r²SCAN gives CuCo2Ni in I-4m2 a DOS near EF (about ±0.2 eV) of 0.754 states/eV per atom, an average electron speed at the Fermi level of 3.079 10⁵ m/s, a spin polarization near EF of -66.82 %, a largest single-site spin moment (m_max) of 2.081 Bohr magnetons and an orbital moment of the most magnetic element of 0.082 Bohr magnetons.
GGA-PBEsol predicts that Ba2Pt3CuSn4 in P-4m2 has an average volume per atom of 23.5 Å3/atom.
TM gives Hf3TaMn4 in P4/mmm (remark: doubtful: it includes the strain energy of another functional's geometry) a ΔHf of -0.19 eV/atom.
PET-OMat-S (machine-learned potential) predicts that VNi in P4/mmm has a G_Hill of 86.92 GPa, a VRH Young's modulus of 226.8 GPa, a second-order elastic constant C11 of 357.9 GPa, a second-order elastic constant C12 of 95.63 GPa, a second-order elastic constant C13 of 123.4 GPa and a second-order elastic constant C33 of 339.6 GPa.
HSE gives Bi2HfN2S2 in I4/mmm a theoretical Eg (direct) of 0.538 eV.
optPBE-vdW predicts that RuCo2PdNi4 in P-4m2 (remark: doubtful: it includes the strain energy of another functional's geometry) has a ΔHf of 0.11 eV/atom.
MS-PBEl gives Sn3Ge2Si in P3m1 (remark: doubtful: it includes the strain energy of another functional's geometry) a ΔHf of 0.14 eV/atom.
r2SCAN+D3(BJ) predicts that AsOFCl2 in P21/c has an electron effective mass of 0.89 m_e.
TPSS gives Sr2CoIn2O6 in C2/m a DOS near EF (about ±0.4 eV) of 0.212 states/eV per atom, a spin polarization near EF of -73.94 % and a largest single-site spin moment (m_max) of 2.566 Bohr magnetons.
EAM (force field) predicts that Ag5Cu3 in P2/m has a wavenumber of the lowest-lying optical phonon at the Brillouin zone centre (negative if imaginary) of 55.45 1/cm.
PET-MAD-S 1.6 (machine-learned potential) gives Cd4Te3Se in P-43m (+1.6% isotropic strain within the (001) plane) an average volume per atom of 33.9 Å3/atom.
HSE predicts that LiAgCrO4 in I-4 has a theoretical Eg (direct) of 3.272 eV and a median of the optical transition energies of 7.616 eV.
MACE-MPA-0 (machine-learned potential) predicts that CsK3S2 in Fmmm has an incompressibility of 16 GPa.
HSE predicts that ZrV2S in Cmcm has an incompressibility of 186 GPa.
PET-OMat-S (machine-learned potential) gives Ga7P6Sb in R3m a G_Hill of 40.28 GPa, a VRH Young's modulus of 100.9 GPa, a second-order elastic constant C11 of 127.1 GPa, a second-order elastic constant C12 of 38.15 GPa, a second-order elastic constant C13 of 35.11 GPa and a second-order elastic constant C33 of 140.1 GPa.
PET-OMat-S (machine-learned potential) gives A15 Nb3Si an average volume per atom of 16.8 Å3/atom. In experiments on Nb3Si (Pm-3m), the volume is 18.79 Å³/atom (diffraction).
r2SCAN+D3(BJ)-ATM gives Sr4ZnCdSi4O2S12 in P-4 (+2% uniaxial strain along [100]) an average volume per atom of 22.8 Å3/atom.
mBEEF gives Ba6SiGeO2 in I-42m (under uniaxial strain of +1.5% in the [110] direction) an average volume per atom of 31.3 Å3/atom.
PET-OMAD-S (machine-learned potential) gives In2Ga3N3Sb2 in R3m (remark: without LO-TO splitting) an ω_max(Γ) of 676 1/cm.
r2SCAN+D3(BJ) predicts that C12H16CdN2S8 in C2/m has a ΔHf of -0.06 eV/atom.
r2SCAN+rVV10 predicts that β-SnS has an average volume per atom of 23.9 Å3/atom. In the lab, SnS (Pnma) shows a volume of 24.19 Å³/atom (diffraction).
GGA-PBEsol gives SrCaNI in R-3m a wavenumber of the lowest-lying optical phonon at the Brillouin zone centre (negative if imaginary) of 49.03 1/cm.
r²SCAN predicts that Ag2Cd2InGa in Pm has an average volume per atom of 20.0 Å3/atom.
r²SCAN gives BaSrZrMnO6 in F-43m (spin spiral with a rotation angle of 120°) a largest single-site spin moment (m_max) of 2.486 Bohr magnetons and an E − E(FM start) of -18.13 meV per Mn atom.